At the r2SCAN-L level, Ag4SnSiS2Te4 (space group Cm) (+2.4% uniaxial strain along [010]) shows a theoretical Eg (direct) of 0.556 eV.

At the r2SCAN+D3(BJ) level, C18H16S2 (space group P21/c, No. 14) (at 3 GPa) shows a cell volume per atom of 8.4 Å³/atom. Measurements on C18H16S2 (P21/c) at ambient pressure find a volume of 10.58 Å³/atom (300 K, diffraction).